First-principles data

Hf₃S₅Se (No. 146) was studied in PET-OMat-S+D3(BJ) (machine-learned potential), where its bulk elastic modulus equals 38 GPa.

Within PET-OMAD-S (machine-learned potential), Si₃Ge₂Sn (No. 156) is found to have a bulk elastic modulus of 68 GPa.

Within DFT (r2SCAN), PtAu (No. 123) is found to have a bulk elastic modulus of 208 GPa.

Sb₂SeSTe (No. 10) was studied in PET-MAD-S 1.6+D3(BJ) (machine-learned potential), where its bulk elastic modulus equals 36 GPa.

Within GFN1-xTB (tight binding), SnPbSi2Ge4 (I-4) is found to have a bulk elastic modulus of 69 GPa.

Within PET-MAD-S 1.6 (machine-learned potential), Li₃AgPd₂H₄ (No. 38) is found to have a bulk elastic modulus of 54 GPa.

Within SevenNet-l3i5 (machine-learned potential), BaSr2CdFe2O6 (Cm) is found to have a bulk elastic modulus of 81 GPa.

Na6AuAgO4 (Cmmm) was studied in MACE-MPA-0 (machine-learned potential), where its bulk elastic modulus equals 36 GPa.

Within DFT-PBEsol, InGaAlN₃ (No. 8) is found to have a bulk elastic modulus of 171 GPa.

Within r²SCAN+D3(BJ), AlIn₂Ga₃N₆ (No. 12) (remark: doubtful: the cell is unstable against strain in DFT) is found to have a bulk elastic modulus of 226 GPa.

Within SevenNet-l3i5 (machine-learned potential), ZrVTeS₇ (No. 1) is found to have a bulk elastic modulus of 37 GPa.

Within MACE-MPA-0 (machine-learned potential), Mg2Sc2AlGaO8 (Pm) is found to have a bulk elastic modulus of 160 GPa.

MnFe₃Co₄B₄ (No. 38) was studied in PET-OMat-S (machine-learned potential), where its bulk elastic modulus equals 208 GPa.

Ni₂GeSi (No. 4) was studied in MACE-MPA-0 (machine-learned potential), where its bulk elastic modulus equals 156 GPa.

Within DFT-PBEsol, Ta₂WCN₂ (No. 38) is found to have a bulk elastic modulus of 374 GPa.

Experiment gives Ag (Fm-3m) a bulk modulus of 103 GPa (fcc, polycrystal). Within PET-OMAD-S (machine-learned potential), Ag (Fm-3m) is found to have a bulk elastic modulus of 112 GPa.

As measured, SnWO4 (Pnna) has a bulk modulus of 73.6 GPa (synchrotron powder XRD in a diamond-anvil cell). Within PET-OMat-S (machine-learned potential), SnWO4 (I41md) (remark: doubtful: the cell is unstable against strain in DFT) is found to have a bulk elastic modulus of 197 GPa.

InAlO₃ (No. 161) was studied in DFT (LDA), where its bulk elastic modulus equals 194 GPa.

Within PET-OMAD-S (machine-learned potential), Ta₃Nb₃P₄N₂ (No. 5) is found to have a bulk elastic modulus of 221 GPa.

Within PET-OMAD-S (machine-learned potential), In₂Ga₂SbAsBi₂ (No. 160) is found to have a bulk elastic modulus of 42 GPa.

Y₂Sc₃In₃N₈ (No. 35) was studied in DFT-PBE, where its bulk elastic modulus equals 168 GPa.

SnSi2Ge3 (Cm) was studied in MACE-MPA-0 (machine-learned potential), where its bulk elastic modulus equals 64 GPa.

Within DFT (r2SCAN), CuAu-ordered GaAlAs₂ is found to have a bulk elastic modulus of 74 GPa.

In₃P₂As (No. 164) was studied in MACE-MPA-0 (machine-learned potential), where its bulk elastic modulus equals 73 GPa.